Calculated properties

compound & symmetry & system & method & remark & result & measured \\
\hline
HgCdSTe & #160 & -2% equibiaxial strain in (0001) & SG4 & - & lowest q = 0 optical phonon frequency ν$_{opt}$ (minus sign if imaginary) 21.77 1/cm & - \\
Hf$_3$B$_2$N & #164 & same cell size and shape as Hf$_3$C$_2$N & PBEsol+D3(BJ)-ATM & - & density of states within about 0.2 eV of the Fermi energy 0.218 states/eV per atom & - \\
ScGaB$_2$O$_6$ & #148 & - & r2SCAN meta-GGA & - & incompressibility 194 GPa & - \\
HfSnS$_2$Te$_2$ & #164 & -1% equibiaxial strain in (0001) & rev-vdW-DF2 & - & atomic volume 26 Å³ per atom & - \\
TiRhCo$_2$ & #123 & - & SevenNet-l3i5 (machine-learned potential) & - & incompressibility 182 GPa & - \\
C$_8$H$_9$NSe & #2 & at 1.5 gigapascals & rVV10 & without LO-TO splitting & highest-frequency Γ mode without LO–TO splitting 3123 1/cm & - \\
CBr2Se4 & Pna21 & -1.5% uniaxial strain along [010] & HSE06+D3 & - & unit-cell parameter a 21.40 Å; unit-cell edge length b 4.375 Å; unit cell dimension c 8.574 Å; crystal density 4.035 g/cm³; average distance from each atom to its closest neighbor 2.114 Å; d$_{min}$(C–first shell) 1.828 Å & CBr2Se4 (Pna21): a = 21.169, b = 4.176, c = 8.496 Å (diffraction, on the paper's own axes) \\
V$_4$GaGeC$_2$ & #187 & - & MACE-MPA-0 (machine-learned potential) & - & incompressibility 177 GPa & - \\
Rh$_6$SnPb & #12 & C2/m-ordered & HSE06 hybrid DFT & - & calculated band gap 0.0 eV & - \\
Ca$_3$NiMnO$_6$ & #167 & - & DFT (PBEsol) & not the ground state & extinction coefficient k at 589 nm 0.124; refractive index at 193 nm 1.959; extinction coefficient k at 193 nm 1.010 & - \\
δ′-Ti$_2$N & #141 & ε_[001] = +1.2%, uniaxial & DFT (PBEsol) & - & atomic volume 12 Å³ per atom & unstrained Ti2N (I41/amd): volume 12.58 Å³/atom (diffraction) \\
MgPb$_3$S$_4$ & #12 & -1% equibiaxial strain in (001) & HSE06 hybrid DFT & - & calculated lowest direct bandgap 1.911 eV; hole effective mass (harmonic mean over directions) 0.229 m₀; E$_{strain}$ 1.706 meV atom⁻¹; average in-plane stress (tensile positive) -1.071 GPa & - \\
V2Sb & I4/mmm & - & HSE06 hybrid DFT & doubtful: it includes the strain energy of another functional's geometry & ΔH$_f$ -0.1 eV/atom & - \\
Ru$_2$Co$_3$Ni & #6 & - & PET-OMat-S (machine-learned potential) & - & ΔH$_f$ 0.1 eV/atom & - \\
FeSi-type RhSn & - & at 4.5 gigapascals & PBEsol+DMFT & - & maximum long-time d-shell magnetic moment in the paramagnetic phase 0.034 μB; largest instantaneous d-shell magnetic moment 1.137 μB; quasiparticle mass renormalization 1.091 & - \\
Pb$_2$SnZn$_2$Te$_5$ & #160 & - & HSE06 hybrid DFT & - & calculated band gap 0.0 eV & - \\
Ba$_2$Sr$_4$N$_3$H$_3$ & #12 & +1% equibiaxial strain in (010) & HSE03 & - & calculated lowest direct bandgap 2.413 eV; E$_{strain}$ 0.991 meV atom⁻¹; average in-plane stress (tensile positive) 0.758 GPa & - \\
Co2In3 & P-3m1 & - & DFT (PBEsol) & - & shear sound speed (polycrystalline) 2.479 km/s; elastic-constant Debye temperature T$_D$ 319.8 K & - \\
Pb4Sn3S7 & Imm2 & - & AM05 & doubtful: it includes the strain energy of another functional's geometry & ΔH$_f$ -0.5 eV/atom & - \\
Mn$_2$RuGaN & #123 & - & r2SCAN meta-GGA & - & atomic volume 12 Å³ per atom & - \\
Cd$_4$S$_3$Se & #6 & - & Stillinger-Weber (force field) & - & atomic volume 26 Å³ per atom & - \\
ScSeF & #12 & - & SevenNet-0+D3(BJ) (machine-learned potential) & - & G$_{Hill}$ 20.30 GPa; VRH Young's modulus 55.29 GPa; ν$_{VRH}$ 0.361 & - \\
Mo$_2$V$_2$C$_3$ & #160 & at 16 gigapascals & r2SCAN meta-GGA & - & unit-cell parameter a 2.919 Å; unit cell dimension c 28.45 Å; crystal density 7.827 g/cm³; average distance from each atom to its closest neighbor 2.049 Å; d$_{min}$(V–first shell) 1.984 Å; d$_{max}$ from V to its first coordination shell 2.071 Å & - \\
AgAlO2 & P63/mmc & - & MS0 & - & calculated lowest direct bandgap 2.873 eV & - \\
ZnI2 & - & sheet & HSE06 hybrid DFT & - & calculated band gap 3.0 eV & - \\
Pt4Cd3Al & I4/mmm & on the lattice of Pt4Zn3Al & r2SCAN meta-GGA & - & second-order elastic constant C$_{33}$ 417.1 GPa; second-order elastic constant C$_{44}$ 143.7 GPa; ν$_{VRH}$ 0.363; v$_L$ (polycrystal) 5.310 km/s; shear sound speed (polycrystalline) 2.461 km/s; elastic-constant Debye temperature T$_D$ 340.9 K & - \\
Au5Zn3 & P4/mmm & at 10 GPa & PET-OMat-S (machine-learned potential) & - & atomic volume 15 Å³ per atom & - \\
Ru$_5$CoPd$_3$Pt & #25 & - & MACE-MPA-0 (machine-learned potential) & without LO-TO splitting & highest-frequency Γ mode without LO–TO splitting 194 1/cm & - \\
SnSiO$_4$ & #149 & - & SCAN+rVV10 & - & electron effective mass m* 0.61 m₀ & - \\
Rh2Co & C2/m & -0.75% uniaxial strain along [010] & DFT (PBEsol) & - & unit-cell parameter a 9.595 Å; unit-cell edge length b 2.632 Å; unit cell dimension c 6.201 Å; crystal density 11.60 g/cm³; average distance from each atom to its closest neighbor 2.555 Å; d$_{min}$(Rh–first shell) 2.546 Å & - \\
In$_4$Ga$_2$AlAs$_7$ & #5 & -0.8% equibiaxial strain in (001) & HSE06 hybrid DFT & - & unit-cell parameter a 13.15 Å; unit-cell edge length b 5.869 Å; unit cell dimension c 9.400 Å; crystal density 5.320 g/cm³; average distance from each atom to its closest neighbor 2.506 Å; d$_{min}$(In–first shell) 2.618 Å & - \\
Ir$_8$Co & #139 & - & PET-OMat-S (machine-learned potential) & - & atomic volume 14 Å³ per atom & - \\